Within PBE, La2TiFeO6 (space group R-3) (+1% biaxial strain in the (0001) plane) is found to have a net magnetization of 0.40 Bohr magnetons per atom.
NiCoFe (space group P3m1, no. 156) was studied in PBE, where its net magnetization equals 1.58 Bohr magnetons per atom. Experiment gives Fe0.333Co0.333Ni0.333 (alloy, Fm-3m) a saturation moment per atom of 1.702 μB (5 K, SQUID magnetometry).
Within LDA, a sheet of Mn2AsPS6 (+3% biaxial strain in its plane) is found to have a net magnetization of 0.80 Bohr magnetons per atom.
Within PBE+D3(BJ), MgP2TiS6 (space group C2, no. 5) (remark: not the ground state) is found to have a net magnetization of 0.17 Bohr magnetons per atom.